DFT results

GaAl2N3 (space group Imm2), at 12 GPa by HSE06 -> computed smallest direct gap 4.682 eV; vs expt.: GaAl2N3 (alloy, P63mc): band gap = 4.87 eV (film, optical transmittance and reflectance)
Ba2Ag2SeTeF2 (space group P4mm), +3% biaxial strain in the (100) plane, other dimensions held by DD-RSH-CAM -> computed smallest direct gap 2.575 eV
Ag3GaP2O8 (space group C2/m, #12) by HSE06 -> computed smallest direct gap 3.399 eV
YNbO4 (yttrium niobate) (space group P2/c, #13), at 2.5 GPa by TASK -> computed smallest direct gap 4.645 eV; vs expt.: YNbO4 (monoclinic fergusonite, C2/c) at ambient pressure: band gap = 4.56 eV (powder, 300 K, diffuse reflectance)